DFT results

At the r2SCAN level, CaO3 (space group #41) shows a ρ_calc of 3.03 g/cm^3, an energy relative to competing phases of 89 meV atom⁻¹ and a cohesive energy Ec of 4.19 eV atom⁻¹.
At the r2SCAN level, Ca3SnTe4 (space group #221) shows a formation enthalpy of -1.50 eV atom⁻¹.
According to r2SCAN+rVV10, the (101) surface plane of Cu2HgZn5Al2Te10 (space group #5) has an ionization potential of 5.15 eV.
According to PBEsol, Li4Lu5Zr10N20 (space group #12) has an atomic volume of 12.3 Å³ per atom.
At the derived from HSE06, and from the study of doping limits (r2SCAN, against HSE06's band edges) level, Zn6PtO8 (space group #12) shows an energy difference between the n-type and p-type doping limits of 1.94 eV.
At the the RPA on formation and cohesion (on r2SCAN's orbitals) level, Heusler TiMnCo2 (space group #225) (remark: from hcp Ti, α-Mn and ferromagnetic hcp Co) shows a RPA energy of formation ΔEf of -0.25 eV atom⁻¹.
At the r2SCAN level, IrBi2 (space group #14) shows an atomic volume of 25.1 Å³ per atom.
At the r2SCAN+rVV10 level, Ba3Ge4 (space group P-4m2) shows an atomic volume of 30.6 Å³ per atom. As measured, Ba3Ge4 (Cmmm) has a volume of 31.12 Å³/atom (diffraction).
At the r2SCAN level, BaMg2Cl6 (space group #162) shows a formation enthalpy of -2.40 eV atom⁻¹.
At the HSE06 level, KIr(SO4)2 (space group #12) shows an atomic volume of 13.9 Å³ per atom.
According to r2SCAN+rVV10, RhAgHgGe (space group F-43m) has a ρ_calc of 12.06 g/cm^3, an energy relative to competing phases of 419 meV atom⁻¹, a cohesive energy Ec of 3.32 eV atom⁻¹ and a DOS(EF) of 0.41 per eV per atom.
According to r2SCAN+rVV10, KSn30TcSe32 (space group #1) has a formation enthalpy of -0.47 eV atom⁻¹.
According to r2SCAN, Li3Mg2Zn7In3Se2S13 (space group #1) has an atomic volume of 21.7 Å³ per atom.
According to HSE06, TaO(AsO4) (space group #85) has a computed VBM–CBM gap of 5.66 eV.
According to r2SCAN, CaSi4O9 (space group #150) has a depth of the hole polaron level of 3.37 eV, a stabilisation energy of the self-trapped hole relative to the delocalised hole of 1.31 eV and a depth of the self-trapped hole level on O of 3.37 eV.
According to r2SCAN, CeMnGe (space group P4/nmm) has a magnetic moment per atom of 0.00 μ_B/atom.
At the r2SCAN+rVV10 level, C4HB3N3 (space group #166) shows a magnetic moment per atom of 0.00 μ_B/atom.
At the r2SCAN level, Na4Nb2S11 (space group C2) shows a ρ_calc of 2.27 g/cm^3, an energy relative to competing phases of 61 meV atom⁻¹ and a cohesive energy Ec of 3.85 eV atom⁻¹.
At the r2SCAN level, ZrSiO (space group #129) shows a formation enthalpy of -1.94 eV atom⁻¹.
At the HSE06 level, Lu2YScC3 (space group #17) shows a computed VBM–CBM gap of 1.09 eV.
According to r2SCAN, CaFe3Co2 (space group #191) has a magnetic moment per atom of 1.92 μ_B/atom.
According to r2SCAN+rVV10, Li3SbSe4 (space group #31) has a ρ_calc of 3.81 g/cm^3, an energy relative to competing phases of 12 meV atom⁻¹ and a cohesive energy Ec of 3.19 eV atom⁻¹.
At the r2SCAN level, TiRuO4 (space group #65) shows a G-modulus of 110 GPa and a tensile modulus of 288 GPa.
At the PBE0 level, Rb4Hf2B7N7F12 (space group #143) shows an Eg (PBE0) of 6.29 eV.